Q: What does rVV10 give for TiNb$_3$S$_4$Se$_4$ (P3m1, trigonal)?
A: The average volume per atom is 21.6 Å³ per atom.

Q: What does SevenNet-l3i5 (machine-learned potential) give for Be$_2$CuScTe$_4$ (beryllium copper scandium telluride) (I-42m, tetragonal) (cell parameters taken from Be$_2$CuGaTe$_4$)?
A: The compression modulus is 58 GPa.

Task: estimate the LDA result for Nb3Mo3PbGe (R3) (+2% uniaxial strain along [0001]).
Answer: theoretical energy gap 0.00 eV

Q: What does LDA give for Fe$_3$Co$_4$Ge$_2$ (iron cobalt germanide) (P-3m1, trigonal) (remark: doubtful: it includes the strain energy of another functional's geometry)?
A: The formation energy is -0.15 eV/atom.

Q: What does TM give for In$_2$GaAlAs$_4$ (indium gallium aluminum arsenide) (I-42m, tetragonal)?
A: The theoretical direct band gap is 0.588 eV.

Task: estimate the GGA-PBEsol result for scheelite CaWO$_4$.
Answer: average volume per atom 12.8 Å³ per atom
As measured, CaWO4 (I41/a) has a volume of 13.04 Å³/atom (298 K, diffraction).

Task: estimate the r²SCAN result for MgCdZn$_4$Se$_6$ (magnesium cadmium zinc selenide) (P3m1, trigonal).
Answer: hole effective mass m$_h$* harmonically averaged over directions 0.443 m₀

Q: What does PET-OMat-S (machine-learned potential) give for NbCu7 (Fm-3m)?
A: The lowest optical phonon frequency at Γ (imaginary shown as negative) is 65.96 cm⁻¹.

Q: What does r²SCAN give for the Au-Al compound Au$_3$Al (I4/mcm, tetragonal)?
A: The DOS within ~0.4 eV of E$_F$ is 0.248 states/eV per atom.

Q: What does MS-B86bl give for the Nb-Co-Ni-Al compound NbCoNiAl (P4$_2$/mmc, tetragonal)?
A: The DOS within ~0.4 eV of E$_F$ is 0.536 states/eV per atom and the spin polarization near the Fermi level is -24.23 %.

Task: estimate the GLLB-SC result for PbTiO$_3$ (lead titanium oxide) (P2$_1$/m, monoclinic).
Answer: theoretical direct band gap 4.638 eV

Task: estimate the GGA-PBEsol result for Mg8SnSi3O16 (Pm).
Answer: strong-absorption onset (α = 10 μm⁻¹) 4.116 eV, R(589 nm) 8.556 %, refractive index at 589 nm 1.827, 589 nm extinction coefficient 0.000, refractive index at 193 nm 2.071 and 193 nm extinction coefficient 0.189

Q: What does TASK give for PbSnO$_3$ (lead tin oxide) (R3c, rhombohedral)?
A: The strong-absorption onset (α = 10 μm⁻¹) is 4.615 eV, the R(589 nm) is 13.56 %, the refractive index at 589 nm is 2.166, the 589 nm extinction coefficient is 0.000, the refractive index at 193 nm is 2.846 and the 193 nm extinction coefficient is 1.051.

Task: estimate the r2SCAN-L result for the Ru-Rh-Ni compound RuRh$_4$Ni$_5$ (P3m1, trigonal).
Answer: DOS within ~0.2 eV of E$_F$ 1.591 states/eV per atom, spin polarization near the Fermi level -36.80 % and maximum local spin moment 0.795 Bohr magnetons

Q: What does BEEF-vdW give for Ga$_4$P$_3$N (Pm-3m, cubic) (cell parameters taken from Ga$_4$As$_3$N)?
A: The compression modulus is 42 GPa.

Q: What does HSE give for MnGeO$_3$ (C2/c, monoclinic) (opposite spins on successive (001) layers)?
A: The theoretical direct band gap is 2.759 eV and the maximum local spin moment is 4.591 Bohr magnetons.
Experimentally, MnGeO3 (C2/c) has an ordered moment of 4.29 μB (for Mn, 4 K, neutron powder diffraction).